Calculated properties

At the DFT (PBEsol) level, cubic Cs4MoS4 [P-43m] (in the unit cell of Rb4MoS4) shows an avg. NN distance rNN of 2.781 Å and an average of the 7 shortest interatomic distances from the Cs site of 3.425 Å.

According to HSE12, tetragonal Tl2VSCl5 [I4mm] has a theoretical Eg (direct) of 2.549 eV.

According to TM, WZ indium arsenide (shear strain of +4.5% between the [0001] and [1-100] directions) (remark: doubtful: the gap is so narrow that the bands may be crossed or inverted) has a theoretical energy gap of 0.06 eV. Measurements on InAs (wurtzite, P63mc) find a band gap of 0.48 eV (nanostructure, 10 K, polarized photocurrent spectroscopy).

At the HSE06 hybrid DFT level, Cd5S3Se2 [Immm] (+1.5% shear strain between [001] and [100]) shows an avg. NN distance rNN of 2.723 Å, a minimum first-shell distance around Cd of 2.703 Å and a distance from cadmium to the furthest atom in its first coordination sphere of 2.889 Å.

According to r2SCAN meta-GGA, rhombohedral V4N3 [R-3m] (in the unit cell of Ti4N3) has an avg. NN distance rNN of 2.049 Å and a V-site bond distance averaged over the first neighbor shell of 2.088 Å.

At the r2SCAN meta-GGA level, Hf3Si3N8 [C2] (+1% biaxial strain in the (001) plane) shows a lattice constant a of 9.360 Å, a b of 7.410 Å, a c of 6.607 Å, a ρ of 7.395 g cm⁻³, an avg. NN distance rNN of 1.799 Å and a minimum first-shell distance around Si of 1.696 Å.

At the PET-OMat-S (machine-learned potential) level, orthorhombic Mn5Sn2Si [Cmmm] shows a G_VRH of 50.31 GPa, a VRH Young's modulus of 136.0 GPa, a maximum zone-centre phonon frequency ω_max of the modelled cell of 329.8 cm^-1, a νH of 0.352, a longitudinal wave speed cL in a polycrystal of 5.116 km s⁻¹ and a polycrystalline transverse sound velocity of 2.446 km s⁻¹.

According to r2SCAN meta-GGA, trigonal Ti3Al3CN5 [P3m1] has a N(E) within ~0.4 eV of EF of 0.188 states/eV per atom.

According to MGGAC, Ba2TiSnS6 [P4mm] (-2.4% biaxial strain in the (001) plane, other dimensions held) has a theoretical Eg (direct) of 0.621 eV.

According to AM05, cubic VFe2Al [Fm-3m] (under biaxial strain of +0.5% in the (001) plane) has a N(E) within ~0.2 eV of EF of 0.119 states/eV per atom.

At the r2SCAN meta-GGA level, NiAs-type palladium monotelluride shows a N(E) within ~0.2 eV of EF of 0.503 states/eV per atom and an average Fermi velocity of 5.909 10⁵ m/s.

According to DFT (PBEsol), TiVCr [Imma] has an E_form of 0.20 eV atom⁻¹.